Crystal; Symmetry; Functional; Remark; Result; observed
ScMn2 Laves phase; -; r2SCANh; -; E_form -0.06 eV/atom; -
CsCl-type TmZn; -; OFR2; -; "orientation-averaged shear modulus G 40.5 GPa; isotropic Young's modulus 103 GPa; isotropic Poisson ratio ν 0.273; C11 110 GPa; C12 58.3 GPa; C13 58.3 GPa"; shear modulus = 38.1 GPa (single crystal, 300 K, Hill average of measured single-crystal elastic constants), Young's modulus = 97 GPa (single crystal, 300 K, Hill average of measured single-crystal elastic constants), Poisson's ratio = 0.27 (single crystal, 300 K, Hill average of measured single-crystal elastic constants), C11 = 103 GPa (300 K), C12 = 55.2 GPa (at 300 K)
Mn3B4; Immm; revTPSS; -; net magnetic moment μ 0.31 μB/atom; -
Li2B4O7 (lithium tetraborate); I41cd; HSE06; -; E_form -2.53 eV/atom; formation enthalpy = -3374.4 kJ/mol (tetragonal, 298 K)
K2Si2O5 (potassium disilicate); Cc; RPBE; it relaxed far from the starting structure; E_form -2.37 eV/atom; formation enthalpy = -2508.7 kJ/mol (monoclinic, 298 K)
ScSI; Pmmn; LAK; -; E_form -1.82 eV/atom; -
ScAg2; I4/mmm; LDA; -; "a 3.463 Å; unit-cell edge length c 8.675 Å"; a = 3.519, c = 8.992 Å (MoSi2 type)
CaNb2O6; Pbcn; revPBE; -; E_form -2.72 eV/atom; formation enthalpy = -2675.2 kJ/mol (298 K)
tetragonal potassium superoxide; -; r2SCAN; -; theoretical VBM–CBM gap 0.00 eV; -
TiN (titanium nitride); -; rev-vdW-DF2; the same as its TO mode, since it is a metal in this method; zone-center LO phonon frequency 526 cm⁻¹; -
CoGa2O4 (cobalt gallate); Imma; r2SCAN0; in its own antiferromagnetic order; net magnetic moment μ 0.00 μB/atom; -
layered perovskite strontium pyroniobate; Cmc21; B3LYP; -; ε_s 63.5; static permittivity = 48 (at 10 kHz)
half-Heusler HfPtSn; -; PBEsol; -; volume per atom 20.9 Å^3/atom; volume = 20.94 Å³/atom (diffraction)
monoclinic zinc tungstate; -; r2SCAN0; the highest of several in any direction; zone-center LO phonon frequency 949 cm⁻¹; -
CaMn2O4 marokite; -; vdW-DF3-opt2; -; Mn spin moment 3.00 μ_B; ordered moment = 3.6 μB (orthorhombic, for Mn, 4.2 K)
weissbergite (TlSbS2); P-1; optB86b-vdW; -; theoretical VBM–CBM gap 1.17 eV; band gap = 1.67 eV (direct)